First-principles data

With MACE-MPA-0 (machine-learned potential), we obtain for AlB2-type niobium diboride a mean atomic volume of 10 Å3/atom. With DFT-r2SCAN, we obtain for β-mercury sulfide a mean atomic volume of 26 Å3/atom. Measurements on it find a volume of 25.05 Å³/atom (diffraction). With DFT-PBEsol, we obtain for zinc-blende InP (F-43m) a mean atomic volume of 25 Å3/atom. In experiments on InP (F-43m), the volume is 25.27 Å³/atom (diffraction). With DFT-r2SCAN, we obtain for ordered Sn₀.₅Ge₀.₅O₂ (Cmmm, orthorhombic) a mean atomic volume of 11 Å3/atom. With PBE+D4, we obtain for α-lithium aluminum oxide (pressurized to 1.5 GPa) a mean atomic volume of 8 Å3/atom. As measured, LiAlO2 (P41212) at ambient pressure has a volume of 10.43 Å³/atom (345 K, diffraction). With DFT-PBEsol, we obtain for zinc-blende GaP (F-43m) a mean atomic volume of 20 Å3/atom. In the lab, it shows a volume of 20.24 Å³/atom (diffraction). With DFT-PBEsol, we obtain for tetragonal zirconium dihydride ([100] axis strained uniaxially by -2.4%) a mean atomic volume of 9 Å3/atom. Experimentally, unstrained ZrH2 (I4/mmm) has a volume of 9.25 Å³/atom (diffraction). Calculations on MgHgS2 (P-4m2) (+2% biaxial strain in the (001) plane) with PET-OMat-S (machine-learned potential) yield a mean atomic volume of 25 Å3/atom. Calculations on bcc rubidium with DFT-r2SCAN yield a mean atomic volume of 95 Å3/atom. In experiments on it, the volume is 88.37 Å³/atom (77 K, diffraction). Calculations on scandium monogermanide (Cmcm, orthorhombic) with DFT-PBE yield a mean atomic volume of 19 Å3/atom. With PW91, we obtain for Ti₂InC MAX phase a mean atomic volume of 15 Å3/atom. With DFT-PBE, we obtain for Lu (P63/mmc) a mean atomic volume of 29 Å3/atom. Experimentally, it has a volume of 29.69 Å³/atom (diffraction). With DFT (LDA), we obtain for half-Heusler YNiBi a mean atomic volume of 21 Å3/atom. With DFT (LDA), we obtain for ZrWN (P3m1, trigonal) a mean atomic volume of 14 Å3/atom. Calculations on cubic calcium fluoride with PET-OMat-S (machine-learned potential) yield a mean atomic volume of 14 Å3/atom. In experiments on it, the volume is 13.50 Å³/atom (100 K, diffraction). Calculations on cesium hexafluoronickelate(IV) (Fm3̄m, cubic) with LAK yield a mean atomic volume of 19 Å3/atom.